NbVW [I4mm] | HSE06 | volume: 15.5 Å³/atom
CuLaP [#109] | PET-MAD-S 1.6 (machine-learned potential) | volume: 20.0 Å³/atom
CuSb [#225] | r2SCAN | volume: 19.5 Å³/atom
TlNaSeTe [#24] | r2SCAN | volume: 35.5 Å³/atom
YPd5Si [P4/mmm] | WC | volume: 16.1 Å³/atom
Ni<sub>3</sub>CoNb<sub>2</sub>Si<sub>4</sub> [#21] | r2SCAN | volume: 12.8 Å³/atom
CaPd2P2 [P4/mmm] | PET-OMat-S (machine-learned potential) | volume: 17.2 Å³/atom
SnPbSSe [#160], at 0.5 GPa | CAM-B3LYP (remark: doubtful: it relaxed to a cell whose proportions differ from the given one's by over 8%) | volume: 29.0 Å³/atom
AgIr<sub>2</sub>In<sub>3</sub> [#123] | MS-PBEl | volume: 17.8 Å³/atom
AuRbCs<sub>2</sub>C<sub>4</sub>N<sub>4</sub> [#9] | HSE06 | volume: 25.5 Å³/atom
Ta<sub>2</sub>GeSi<sub>3</sub> [#5] | r2SCAN | volume: 15.0 Å³/atom
GaLiO<sub>2</sub> [#166] | HSE06 | volume: 10.8 Å³/atom [lab value: GaLiO2 (Pna21): volume 10.75 Å³/atom (diffraction)]
Si<sub>7</sub>C [#25], ε_[010] = +2.4%, uniaxial | HSE06 (remark: doubtful: the run may have ended in a false, metastable or unconverged electronic or spin state) | volume: 17.3 Å³/atom
HfAg<sub>2</sub>P<sub>2</sub> [#164] | PBEsol | volume: 17.6 Å³/atom
Li2SnSSe2 [Imm2] | LC-ωPBE | volume: 23.5 Å³/atom
SrLa2Hg3 [P4/mmm] | HSE06 | volume: 30.7 Å³/atom
TaHfB<sub>4</sub> [#47] | WC | volume: 9.4 Å³/atom
MgKSbCl<sub>6</sub> [#149] | r²SCAN+D3(BJ)-ATM | volume: 28.9 Å³/atom
Ta<sub>2</sub>NbC<sub>3</sub> [#12] | PBEsol | volume: 11.0 Å³/atom
Si4CGe3 [P-4m2] | rev-vdW-DF2 | volume: 18.6 Å³/atom
TiSrN<sub>2</sub> [#129] | PET-OMAD-S (machine-learned potential) | volume: 14.2 Å³/atom
Rb<sub>2</sub>SCl<sub>6</sub> [#225] | LDA | volume: 24.0 Å³/atom
wolframite-type VInO<sub>4</sub> [#13] | PBEsol | volume: 10.9 Å³/atom [lab value: VInO4 (Cmcm): volume 13.53 Å³/atom (diffraction)]
Ni<sub>3</sub>Ti<sub>5</sub> [#123] | PET-OMat-S (machine-learned potential) | volume: 14.4 Å³/atom
Mn<sub>8</sub>CN [#225] | r2SCAN | volume: 12.8 Å³/atom
LiAuF4 [I4/mcm] | r2SCAN | volume: 12.3 Å³/atom [lab value: LiAuF4 (C2/c): volume 12.22 Å³/atom (diffraction)]
AlNiCoNb [#216], at 1.5 GPa | optB86b-vdW | volume: 13.0 Å³/atom
CdHg5Te6 [P3m1], +1.6% uniaxial strain along [0001] | HSE06 | volume: 35.6 Å³/atom
Rb<sub>2</sub>GeF<sub>4</sub>Br<sub>2</sub> [#139], (100) biaxial strain, ε = +0.75% | PBEsol | volume: 25.1 Å³/atom
BeTe [F-43m] | r2SCAN | volume: 22.7 Å³/atom
In5GaAs3PSb2 [P1], -1.2% biaxial strain in the (010) plane | PET-MAD-S 1.6 (machine-learned potential) | volume: 28.6 Å³/atom
PtNb<sub>4</sub> [#166] | PBEsol | volume: 16.9 Å³/atom